First-principles data

BeO [P42/mnm], +1% biaxial strain in the (110) plane by CAM-B3LYP => calculated lowest direct bandgap 12.45 eV [experiment: unstrained BeO (wurtzite, P63mc): band gap 10.6 eV]
Al3Ga2PAs4 [Imm2] by HSE06 => calculated lowest direct bandgap 2.085 eV, directional harmonic mean hole mass ⟨1/mh*⟩⁻¹ 0.229 m_e
Cd2Zn2SSe3 [No. 156] by LDA => calculated lowest direct bandgap 0.764 eV
Al4N3P [No. 8] by HSE06 => calculated lowest direct bandgap 1.358 eV
K2LiScI2Br4 [No. 87], (110) plane strained biaxially by -1.5% by rMS-RPBEl => calculated lowest direct bandgap 3.283 eV
GaBr2I [C2/m], at 4 GPa by B3LYP => calculated lowest direct bandgap 4.073 eV
2H-tungsten(IV) selenide [No. 194], (0001) in-plane biaxial strain of +4.5%, no out-of-plane cell relaxation by LDA => calculated lowest direct bandgap 1.058 eV [experiment: unstrained WSe2 (P63/mmc): smallest direct gap 1.69 eV (0 K, reflectance of the A exciton)]
Zn5Se3STe [No. 8] by r2SCAN0 => calculated lowest direct bandgap 2.959 eV